Simulation summary

We ran DFT-PBEsol on tetragonal Nd₂MnRePb₂ (P-4m2) and found that its near-EF spin polarization is 66.14 % and its maximum local spin moment is 3.055 Bohr magnetons. We ran DFT-r2SCAN on orthorhombic BaEuAg₂Cu₂Ge₄ (C222) (+2% strain applied along the [001] axis) and found that its near-EF spin polarization is 36.63 %, its maximum local spin moment is 6.831 Bohr magnetons, its strain energy is 1.877 meV per atom and its stress along the uniaxial loading direction (positive for tension) is 1.454 GPa. When orthorhombic CrTiH₅ (Immm) is calculated with DFT-PBEsol (remark: doubtful), the near-EF spin polarization is -32.80 %. When tetragonal U₂OsC₂ (I4/mmm) ((001) biaxial strain, ε = +1.2%) is calculated with DFT-PBEsol (remark: doubtful), the near-EF spin polarization is 6.09 %. When tetragonal Pd₂Co₃Pt₂Ni (I-4m2) ((100) biaxial strain, ε = +1.5%) is calculated with DFT-HSE06, the near-EF spin polarization is -17.03 % and the maximum local spin moment is 2.546 Bohr magnetons. When trigonal CoIn₄Cu₅ (P3m1) is calculated with SOGGA (remark: doubtful), the near-EF spin polarization is -34.03 %. We ran DFT-HSE06 on Ni2MoTe6 (C2/m) (remark: not the ground state) and found that its near-EF spin polarization is 48.14 %. We ran DFT-r2SCAN on rhombohedral CsIrF₆ (R-3m) (-0.75% strain applied along the [0001] axis) and found that its near-EF spin polarization is -100 %, its maximum local spin moment is 1.295 Bohr magnetons and its stress along the uniaxial loading direction (positive for tension) is -0.273 GPa. We ran DFT-PBEsol on triclinic Cu₃P₂O₈ (P-1) (remark: not the ground state) and found that its near-EF spin polarization is -6.52 %, its Hill-averaged shear modulus GH is 40.63 GPa, its Young's modulus (Voigt–Reuss–Hill average) is 100.3 GPa, its maximum local spin moment is 0.623 Bohr magnetons, its Voigt-Reuss-Hill Poisson ratio ν_VRH is 0.235 and its polycrystalline P-wave velocity is 5.147 km/s. Experimentally, it has an ordered moment of 0.68 μB (for Cu). We ran DFT-PBEsol on NpAu2Sn2 (I4/mmm) (remark: not the ground state) and found that its near-EF spin polarization is 87.03 % and its maximum local spin moment is 4.050 Bohr magnetons. We ran DFT-PBEsol on orthorhombic Mo₃Co₃Ru₂ (Pmm2) and found that its near-EF spin polarization is -8.95 % and its maximum local spin moment is 1.148 Bohr magnetons. We ran HSE12s on RhPd3 (Pmmm) and found that its near-EF spin polarization is -64.04 %.